Calculated properties

DFT (r2SCAN) run on orthorhombic TlBi₃O₄Cl₂ [Amm2, No. 38] finished: V/N = 20.1 A^3/atom
hybrid DFT (HSE06) run on HgSi6O12 [R-3] finished: computed bandgap energy = 5.73 eV
r2SCAN+rVV10 run on rhombohedral InSeCl (indium selenide chloride) [R3m, No. 160] finished: conduction-band density of states effective mass = 1.10 m_e, smallest principal value of the conduction-band effective mass tensor = 0.45 m_e, electron effective mass in the heaviest direction = 0.71 m_e, CB to CB+1 separation ΔE at the CBM k-point = 2.96 eV, DOS effective mass m_d* for holes = 4.37 m_e, lowest hole effective mass in any crystal direction = 0.72 m_e
DFT (r2SCAN) run on tetragonal LiScTe₂ [I4₁/amd, No. 141] finished: optical dielectric constant = 10.02, lowest optical phonon frequency = 51 cm⁻¹, highest optical phonon frequency for q → 0 including the nonanalytic term = 271 cm⁻¹, greatest of the three principal refractive indices = 3.20, largest principal Born effective charge of Sc = 4.84 e
DFT (r2SCAN) run on monoclinic CaZn(SCN)₄ [C2, No. 5] finished: static k value = 5.7
DFT (PBE) run on cubic BaHg [Pm3̄m, No. 221] finished: V/N = 37.2 A^3/atom
r2SCAN+rVV10 run on rhombohedral CuTe (copper monotelluride) [R3̄m, No. 166] finished: ρ = 6.84 g/cc, cohesion energy = 3.38 eV atom⁻¹, Fermi-level density of states = 0.581 per eV per atom; vs measured: CuTe (Pmmn): cohesive energy 578 kJ/mol (heats of formation); CuTe (orthorhombic, Pmmn): density 7.09 g/cm³ (298 K)
DFT (r2SCAN) run on orthorhombic SrTaO₃F [Cmc2₁, No. 36] finished: magnetic moment per atom = 0.00 μB per atom
linear response in PBEsol run on cubic PtHg₄ [Im3̄m, No. 229] finished: EPC constant λ = 0.20
hybrid DFT (HSE06) run on ZrNF [P21/c] finished: magnetic moment per atom = 0.00 μB per atom
PBEsol, of the electrons alone, at long wavelengths run on orthorhombic NaTiF₅ [Immm, No. 71] finished: refractive index = 1.484, birefringence δ = 0.015
DFT (PBEsol) run on hexagonal RbZr₃C₂O₂ [P6₃/mmc, No. 194], wavelength: 633, thickness: 10 finished: colour coordinate b* = 4, C* = 15, planar-surface α_s = 60 %, T_vis (daylight, 10 nm thick film) = 58 %, hyperbolic bandwidth = 0.92 eV, reflectance difference between polarizations at 633 nm = 14 points
PBEsol, Reuss's bound at 300 K run on tetragonal TaB (tantalum monoboride) [I4₁/amd, No. 141] finished: bulk modulus in the Reuss approximation at 300 K calculated with the PBEsol functional = 294 GPa; vs measured: TaB (Cmcm): bulk modulus 302 GPa (compression measurement)
DFT (r2SCAN) run on orthorhombic BiThO₃(IO₃) [Pca2₁, No. 29] finished: optical dielectric constant = 5.08
DFT (PBEsol) run on IrO2 [P42/mnm], wavelength: 633, thickness: 200 finished: smallest eigenvalue of the plasma frequency tensor = 3.27 eV, middle principal plasma frequency normalised by the highest = 1, reflectance at 633 nm = 20 %, −Re(ε)/Im(ε) at a wavelength of 633 nm = 0.00, L* colour parameter = 48, CIE a* = 11
PET-MAD, harmonic (on a structure that the potential relaxed and DFT didn't) run on Ag4IBr4Cl [Cm] finished: frequency of the softest zone-centre optic mode with a machine-learning interatomic potential (negative when imaginary) = 13 cm⁻¹, MLIP highest zone-center phonon frequency without the non-analytical correction = 287 cm⁻¹, lowest phonon frequency at cell-doubling wavevectors from a machine-learning potential (negative if imaginary) = 9 cm⁻¹, wavenumber of the largest imaginary mode from a machine-learned force field (written as negative, 0 if absent) = 0 cm⁻¹, highest phonon wavenumber calculated with a machine-learning force field = 287 cm⁻¹, first moment of the normalised phonon DOS from a machine-learned potential = 78 cm⁻¹
r2SCAN, of the electrons alone, at long wavelengths run on orthorhombic LiPbInSe₃ [Cmcm, No. 63] finished: birefringence δ = 0.133, refractive index = 3.311
DFT (r2SCAN) run on KTaS2 [P63/mmc] finished: ρ = 5.93 g/cc, energy relative to competing phases = 50 meV/atom, cohesion energy = 5.01 eV atom⁻¹
hybrid DFT (HSE06) run on monoclinic GeNb₂Te₄ [P2₁/c, No. 14] finished: computed minimum direct energy gap = 0.51 eV, computed band gap including spin-orbit coupling = 0.18 eV
GW (G0W0@r2SCAN) run on tetragonal Ba₂HfSe₄ [I4/mmm, No. 139], start: r²SCAN finished: computed bandgap energy = 1.63 eV
r2SCAN+rVV10 run on hexagonal KMgI₃ [P6₃/m, No. 176] finished: V/N = 38.3 A^3/atom
hybrid DFT (HSE06) run on triclinic CuWO4 [P-1] finished: computed bandgap energy = 3.50 eV; vs measured: optical gap 2.3 eV (from a fit that assumes an indirect gap, at room temperature, by optical absorption, on a single crystal)
DFT (r2SCAN) run on rhombohedral Li₁₂Zn₃Al₃Sn₂ [R3m, No. 160], spin-restricted finished: E_form = -0.29 eV atom⁻¹
r2SCAN+rVV10 run on tetragonal In₅Sb₄Te [I4̄, No. 82] finished: ρ = 5.45 g/cc, energy relative to competing phases = 79 meV/atom, cohesion energy = 2.84 eV atom⁻¹, Fermi-level density of states = 0.27 per eV per atom